Simulation summary

Within r²SCAN, La3ScO6 (Ia-3) is found to have a volume of 16.6 Å³ per atom.

Within r2SCAN+U, pyrochlore Y$_2$Mn$_2$O$_7$ is found to have a volume of 11.1 Å³ per atom. Experimentally, it has a volume of 11.06 Å³/atom (298 K, diffraction).